First-principles data

With r2SCAN, we obtain for the cadmium zinc oxide CdZn2O3 (P3m1) (+1.5% biaxial strain in the (10-10) plane) a lattice constant c of 16.96 Å, a crystal density of 6.012 g/cc, a mean nearest-neighbour distance of 2.020 Å, a shortest bond length from Cd to its first coordination sphere of 2.167 Å, a longest Cd bond length in the first coordination shell of 2.218 Å and an ε_⊥ (normal to the (10-10) plane) of -1.884 %.

With PBEsol, we obtain for intermetallic FeCu12In3 (P4/mmm) (+1.5% uniaxial strain along [100]) a lattice constant c of 14.23 Å, a crystal density of 9.219 g/cc, a mean nearest-neighbour distance of 2.580 Å, a shortest bond length from Fe to its first coordination sphere of 2.472 Å, a longest Fe bond length in the first coordination shell of 2.713 Å and an average Poisson strain of -0.644 %.

Calculations on Al8PAs5Sb2 (R3m) (+0.5% biaxial strain in the (11-20) plane) with HSE06 yield a lattice constant c of 80.55 Å, a crystal density of 3.702 g/cc, a mean nearest-neighbour distance of 2.473 Å, a shortest bond length from As to its first coordination sphere of 2.464 Å, a longest As bond length in the first coordination shell of 2.494 Å and an ε_⊥ (normal to the (11-20) plane) of -0.283 %.

With r2SCAN, we obtain for intermetallic Y4PdAu2Zn (R-3m) (-1% uniaxial strain along [11-20]) a lattice constant c of 24.72 Å, a crystal density of 8.510 g/cc, a mean nearest-neighbour distance of 3.031 Å, a shortest bond length from Pd to its first coordination sphere of 3.022 Å, a longest Pd bond length in the first coordination shell of 3.082 Å and an average Poisson strain of 0.345 %.

With r2SCAN, we obtain for Ga2CuSbS2 (I-4m2) (remark: doubtful) a lattice constant c of 16.46 Å.

Calculations on NaBiTi2O6 (P4mm) with HSE06 (remark: doubtful: two programs disagree under PBEsol) yield a lattice constant c of 4.550 Å.

Calculations on intermetallic Ti2InAl (P4/mmm) (+0.8% biaxial strain in the (100) plane) with r2SCAN yield a lattice constant c of 8.410 Å, a crystal density of 5.574 g/cc, a mean nearest-neighbour distance of 2.834 Å, a shortest bond length from In to its first coordination sphere of 2.883 Å, a longest In bond length in the first coordination shell of 3.062 Å and an ε_⊥ (normal to the (100) plane) of -0.434 %.

With r2SCAN, we obtain for the lanthanum nickel antimonide LaNiSb (P63/mmc) (+2.4% biaxial strain in the (10-10) plane) a lattice constant c of 8.724 Å, a crystal density of 7.263 g/cc, a mean nearest-neighbour distance of 2.759 Å, a shortest bond length from Sb to its first coordination sphere of 2.533 Å, a longest Sb bond length in the first coordination shell of 2.544 Å and an ε_⊥ (normal to the (10-10) plane) of -2.457 %. Experiment gives unstrained LaNiSb (P63/mmc) a = 4.406, c = 8.396 Å (X-ray powder diffraction).

With PBEsol, we obtain for the yttrium gold oxide YAuO2 (P63/mmc) (+1.5% uniaxial strain along [11-20]) a lattice constant c of 11.91 Å, a crystal density of 8.102 g/cc, a mean nearest-neighbour distance of 2.069 Å, a shortest bond length from Y to its first coordination sphere of 2.262 Å, a longest Y bond length in the first coordination shell of 2.276 Å and an average Poisson strain of -0.371 %.

Calculations on the copper aluminum telluride CuAlTe2 (I-42d) (+0.8% uniaxial strain along [100]) with HSE06 yield a lattice constant c of 11.98 Å, a crystal density of 5.178 g/cc, a mean nearest-neighbour distance of 2.615 Å, a shortest bond length from Cu to its first coordination sphere of 2.608 Å, a longest Cu bond length in the first coordination shell of 2.609 Å and an average Poisson strain of -0.195 %. Experimentally, unstrained CuAlTe2 (chalcopyrite, I-42d) has a = 5.976, c = 11.8 Å (298 K) and a density of 5.5 g/cm³.

Calculations on rhombohedral NbKO3 (R3m) (-1.5% biaxial strain in the (11-20) plane) with HSE06 yield a lattice constant c of 6.878 Å, a crystal density of 4.705 g/cc, a mean nearest-neighbour distance of 2.042 Å, a shortest bond length from Nb to its first coordination sphere of 1.868 Å, a longest Nb bond length in the first coordination shell of 2.148 Å and an ε_⊥ (normal to the (11-20) plane) of 0.997 %. Experiment gives unstrained NbKO3 (Amm2) a density of 4.59 g/cm³ (298 K).

With r2SCAN, we obtain for the lanthanum hafnium rhodium germanide La2HfRh4Ge3 (P-4m2) (-2% biaxial strain in the (100) plane) a lattice constant c of 10.65 Å, a crystal density of 9.565 g/cc, a mean nearest-neighbour distance of 2.637 Å, a shortest bond length from Hf to its first coordination sphere of 2.580 Å, a longest Hf bond length in the first coordination shell of 2.628 Å and an ε_⊥ (normal to the (100) plane) of 2.310 %.

Calculations on In5CN4 (I4/m) (+2.25% biaxial strain in the (110) plane) with r2SCAN yield a lattice constant c of 4.791 Å, a crystal density of 8.040 g/cc, a mean nearest-neighbour distance of 2.302 Å, a shortest bond length from C to its first coordination sphere of 2.325 Å, a longest C bond length in the first coordination shell of 2.396 Å and an ε_⊥ (normal to the (110) plane) of -1.710 %.

Calculations on intermetallic Ca3Zn2Ga (P-3m1) (+0.5% biaxial strain in the (10-10) plane) with r2SCAN yield a lattice constant c of 12.75 Å, a crystal density of 3.614 g/cc, a mean nearest-neighbour distance of 3.151 Å, a shortest bond length from Ca to its first coordination sphere of 3.145 Å, a longest Ca bond length in the first coordination shell of 3.230 Å and an ε_⊥ (normal to the (10-10) plane) of -0.284 %.

Calculations on the thallium silver platinum fluoride TlAgPtF6 (P312) with r2SCAN (remark: doubtful: two programs disagree under PBEsol) yield a lattice constant c of 5.227 Å.

With r2SCAN, we obtain for intermetallic CoAg4Cu3 (P3m1) (+1.5% biaxial strain in the (10-10) plane) a lattice constant c of 18.05 Å, a crystal density of 9.586 g/cc, a mean nearest-neighbour distance of 2.672 Å, a shortest bond length from Co to its first coordination sphere of 2.726 Å, a longest Co bond length in the first coordination shell of 2.791 Å and an ε_⊥ (normal to the (10-10) plane) of -1.625 %.